{"compound": "Pb2ZrTiO6 (lead zirconate titanate 50/50)", "space_group": "P4mm", "method": "PBE0", "calculated bandgap energy [eV]": 3.7}
{"compound": "BiNO4", "space_group": "I41/amd", "method": "HSE06@PBE", "calculated bandgap energy [eV]": 4.2}
{"compound": "ScGe2SbTe5", "space_group": "P3m1", "system": "under uniaxial strain of -0.5% in the [11-20] direction", "method": "PBE+D2", "calculated bandgap energy [eV]": 0.4}
{"compound": "Ga2SbAs", "space_group": "Pmm2", "measured": "GaAs0.5Sb0.5 (alloy, F-43m): band gap 0.81 eV", "method": "HSE06+D3(BJ)", "remark": "doubtful: the step to a band edge, which was taken from another method's bands, may not hold here", "calculated bandgap energy [eV]": 0.0}
{"compound": "MoW3Se4Te4", "space_group": "Cm", "system": "+0.8% biaxial strain parallel to (100)", "method": "optB88-vdW", "calculated bandgap energy [eV]": 0.6}
{"compound": "Zr3Hf", "space_group": "P63/mmc", "method": "PW91", "calculated bandgap energy [eV]": 0.0}
{"compound": "YAlO3 (yttrium monoaluminate)", "space_group": "R-3c", "method": "DFT-PBE", "calculated bandgap energy [eV]": 5.1}
{"compound": "AgNaCl2", "space_group": "P4/mmm", "system": "under biaxial strain of +2.4% in the (110) plane, other dimensions fixed", "method": "PBE0@PBE", "calculated bandgap energy [eV]": 3.6}
{"compound": "cubic spinel zinc gallium oxide", "system": "under uniaxial strain of +2% in the [111] direction", "method": "HSE06@PBE", "calculated bandgap energy [eV]": 4.2}
{"compound": "InTe (indium(II) telluride)", "space_group": "P63/mmc", "measured": "InTe (P63/mmc): band gap 2.1 eV (film, 1 layer, scanning tunnelling spectroscopy)", "method": "B3LYP", "calculated bandgap energy [eV]": 1.2}
{"compound": "Zn3CdS4", "space_group": "Pm", "measured": "Cd0.25Zn0.75S (alloy, P63mc): band gap 3.2 eV (film, optical absorption)", "method": "LDA+SOC", "calculated bandgap energy [eV]": 1.5}
{"compound": "cubic barium zirconium oxide", "system": "R3m starting geometry", "measured": "band gap 5.33 eV (cubic perovskite)", "method": "DFT (LDA)", "calculated bandgap energy [eV]": 3.2}
{"compound": "SrRuO3 (monostrontium ruthenate)", "space_group": "Pnma", "system": "under biaxial strain of +2.4% in the (100) plane, other dimensions fixed", "measured": "unstrained SrRuO3 (Pnma): band gap 0 eV (a metal, no gap)", "method": "DFT-PBE", "calculated bandgap energy [eV]": 0.0}
{"compound": "LiCaAlF6 (lithium calcium aluminium fluoride)", "space_group": "P312", "measured": "LiCaAlF6 (P-31c): optical gap 10.7 eV (optical absorption edge)", "method": "DFT-PBEsol", "calculated bandgap energy [eV]": 7.8}
{"compound": "Al2ScInN4", "space_group": "P3m1", "method": "DFT-HSE06", "calculated bandgap energy [eV]": 2.7}
{"compound": "ZnAgMgGe", "space_group": "F-43m", "method": "DFT-PBEsol", "calculated bandgap energy [eV]": 0.0}